RbBeI3 (C2/m), (001) surface, 12.0 Å film / PBEsol / electron affinity: 1.69 eV
CdTe(0 1 0) surface (Pbca), 9.2 Å film / PBEsol / electron affinity: 3.77 eV; vs lab value: CdTe (F-43m): electron affinity 4.28 eV
TiSi$_{2}$C$_{3}$(0 1 0) surface (Imm2), 9.6 Å film / PBEsol / electron affinity: 5.36 eV
Al$_{4}$NP$_{3}$(11$\bar{2}$0) surface (R3m), 7.4 Å film / HSE06 / electron affinity: 3.85 eV